Calculated properties

1. cubic barium stannate in Pm-3m, cubic: GGA-PBEsol lattice constant a 4.122 Å; vs measured: a = 4.117 Å (powder, X-ray diffraction)
2. EuIn2As2 in P63/mmc, hexagonal: revPBE longitudinal speed of sound 3.50 km/s, transverse speed of sound 2.05 km/s, Debye temperature 219 K
3. thallium(I) oxide in R-3m, rhombohedral: SCAN calculated band gap 0.8 eV
4. C15 LuIr2: PBE+D3 volume 17 Å³ per atom; vs measured: volume 17.30 Å³/atom (diffraction)